formula	space group	system	functional	result	measured
BeCu2S2	I4/mmm	-	PET-OMat-S (machine-learned potential)	atomic volume 14.5 Å3/atom	-
rocksalt CaSe	Fm-3m	-1% biaxial strain parallel to (001)	PBE0	calculated Eg^dir 4.649 eV	unstrained CaSe (Fm-3m): smallest direct gap 4.9 eV